In the lab, MnBr2 (P-3m1) shows a band gap of 5.1 eV (film, 2 layers, 1.7 K, scanning tunnelling spectroscopy).
Task: estimate the HSE06+D3 result for MnBr2 [P-3m1] (remark: D3 may have made this false).
Answer: calculated least direct gap 4.63 eV

In experiments on SbI3 (R-3), the band gap is 2.2 eV.
Q: What does DD-RSH-CAM with spin-orbit coupling give for rhombohedral antimony triiodide [No. 148] (geometry: r2SCAN-rVV10)?
A: The calculated least direct gap is 2.61 eV.

Experiment gives CdSnP2 (I-42d) a band gap of 1.17 eV (chalcopyrite).
Q: What does LAK give for chalcopyrite cadmium tin phosphide (geometry: r2SCAN-rVV10)?
A: The calculated least direct gap is 1.30 eV.

In the lab, Ag2WO4 (Pnn2) shows an optical gap of 3.22 eV (at an unstated temperature, on a commercial sample).
Task: estimate the LC-ωPBE result for silver(I) tungstate [No. 34] (with r2SCAN cell and atomic positions).
Answer: calculated least direct gap 8.30 eV

Q: What does RPBE give for monazite-type strontium selenate?
A: The calculated least direct gap is 3.65 eV.

Experimentally, CsI (Pm-3m) has a band gap of 6.3 eV (B2 (CsCl-type)).
Q: What does r2SCAN+D4 give for CsCl-type CsI [Pm-3m]?
A: The calculated least direct gap is 4.66 eV.

Task: estimate the r2SCAN, corrected for spin-orbit coupling result for lead(II,IV) oxide [No. 135].
Answer: calculated least direct gap 1.54 eV

Q: What does HSEsol give for barite (barium sulfate)?
A: The calculated least direct gap is 8.25 eV.

Q: What does B3LYP give for LiBaB₉O₁₅ [No. 167]?
A: The calculated least direct gap is 7.59 eV.

Experimentally, Ba3Zr2S7 (P42/mnm) has a band gap of 1.28 eV (single crystal, 295 K, photoluminescence peak).
Q: What does HSE06 give for Ba₃Zr₂S₇ [No. 136]?
A: The calculated least direct gap is 1.69 eV.

In the lab, Cu4O3 (paramelaconite, I41/amd) shows a smallest direct gap of 1.37 eV (film, 300 K, UV-Vis-NIR transmission and reflectance).
Task: estimate the r2SCAN+U result for Cu₄O₃ [No. 141].
Answer: calculated least direct gap 1.33 eV

In the lab, CuGaSe2 (I-42d) shows a band gap of 1.68 eV (bulk).
Q: What does DD-r2SCANH with spin-orbit coupling give for chalcopyrite CuGaSe2 [I-42d] (on the r2SCAN structure)?
A: The calculated least direct gap is 1.20 eV.